compound & space group & case & method & remark & calculated E_gap [eV] & experiment \\
\hline
(100)-oriented In2AlP2As surface & Imm2 & t_film = 4.2 Å & HSE06@PBE & - & 2.59 & - \\
(100)-oriented CrMn2Se3 surface & Immm & t_film = 5.6 Å & GGA-PBEsol & - & 0.00 & - \\
(11-20)-oriented Al5PAs4 surface & R3m & t_film = 8.0 Å & HSEsol & - & 1.84 & - \\
TiO2 & P42/nmc & - & HSE06 & - & 3.98 & TiO2 (anatase, I41/amd): band gap 3.2 eV \\
As4Se3S3 & - & 2D sheet & r²SCAN & - & 2.27 & - \\
chalcopyrite CdSiAs2 & I-42d & - & r²SCAN & - & 1.08 & band gap 1.55 eV (chalcopyrite, 298 K, direct) \\
rock-salt SrSe & Fm-3m & (110) surface, 6.6 Å film & LAK & - & 1.47 & bulk SrSe (NaCl type, Fm-3m): optical gap 3.73 eV (300 K, absorption edge) \\
β-FeB & Pnma & (010) surface, 4.4 Å film & GGA-PBEsol & - & 0.00 & bulk FeB (Pnma): band gap 0 eV (a metal, no gap) \\
PtPdSi2 & Pmc21 & (010) surface, 6.1 Å film & vdW-DF-cx & - & 0.00 & - \\
CrSiTe3 & R-3 & sheet, 3 layers & HSE06 & doubtful: the step to a band edge, which was taken from another method's bands, may not hold here & 0.94 & bulk CrSiTe3 (layered rhombohedral R-3): band gap 0.4 eV (single crystal, 300 K, UV-visible absorption) \\
rutile VO2 & P42/mnm & (100) surface, 6.8 Å film & GGA-PBEsol & - & 0.00 & bulk VO2 (monoclinic): band gap 0.6 eV (semiconducting phase, approximate value) \\
GaAlO3 & R32 & - & GW (G0W0 from PBE) & - & 5.90 & GaAlO3 (alloy, R-3c): band gap 6.45 eV (film, XPS energy-loss onset) \\